DFT results

Compound, Space group, Case, measured, Theory, Remark, Result
FeW3, Fm-3m, "(110) surface, 6.5 Å film", -, rVV10, -, total magnetic moment per atom 0.34 μB/atom
SrV2O6, C2/m, "K substituting for Sr, 1 in 6", -, DD-PBE0, "doubtful: the k-mesh, or the interpolation on it, may be too coarse", computed ε(lowest unoccupied) − ε(highest occupied) 0.474 eV
Mg2PN3, Cmc21, "Sb substituting for Mg, 6.25% Sb", "undoped Mg2PN3 (Cmc21): optical gap = 5.0 eV (at an unstated temperature, by diffuse reflectance spectroscopy)", HSE06 hybrid DFT, -, computed widest gap in the density of states around EF 1.455 eV; computed ε(lowest unoccupied) − ε(highest occupied) 1.455 eV; net spin magnetisation per cell 1 μ_B; max. atomic spin moment ms 0.175 μ_B
HoCo₂Si₂, I4/mmm, -, "a = 3.887, c = 9.688 Å (polycrystal, neutron powder diffraction)", DFT (PBEsol), -, a-axis lattice constant 3.828 Å; lattice constant c 9.647 Å; density 7.965 g/cm3; mean NN distance 2.392 Å; minimum atomic pair distance r_min 2.246 Å
low cristobalite (silica), -, -, "SiO2 (P42/mnm): optical gap = 8.75 eV (single crystal, 290 K, optical absorption threshold)", DFT-LDA, -, computed lowest direct band-gap energy E_dir 5.438 eV
WNi3Zn2, P4/mmm, "(110) surface, 5.6 Å film", -, r2SCAN meta-GGA, -, surface energy σ 2.34 J/m^2
LaPtAuGa₂, P4/nmm, "(110) slab, 4.4 Å thick film", -, r2SCAN meta-GGA, -, surface energy σ 1.09 J/m^2
Y₄ScSe₄, I4/m, "substitutional lanthanum on the yttrium site (La_{Y}), substitution level 1/16", -, HSE06 hybrid DFT, -, substitution energy E_sub -0.20 eV
ordered ZrPdSn₀.₂₅Ge₀.₂₅Si₀.₅, Pm, -, -, r2SCAN meta-GGA, -, atomic volume 19.5 Å3/atom
ordered AlAs₀.₆Sb₀.₄, Cm, "substitutional tin on the antimony site (Sn_{Sb}), substitution level 1/6", -, DFT-LDA, "doubtful: the moment doesn't fit the electron count, so bands are partly filled on this k-mesh", net spin magnetisation per cell 0.510 μ_B; max. atomic spin moment ms 0.107 μ_B
ordered Hf₀.₄Zr₀.₆Se₂, P1̄, "substitutional arsenic on the selenium site (As_{Se}) (site 3 of 5), substitution level 1/20", -, PET-OMAD-S+D3(BJ) (machine-learned potential), -, substitution energy E_sub 1.83 eV
Y3ZnGa2, P-3m1, -, -, DFT (PBEsol), -, "elastic stiffness coefficient c33 152.6 GPa; elastic stiffness coefficient c44 35.48 GPa; Poisson's ratio νH in the Hill approximation 0.263; speed of sound (longitudinal, polycrystalline) 4.607 km/s; isotropic aggregate VS 2.612 km/s; ΘD (elastic) 309.3 K"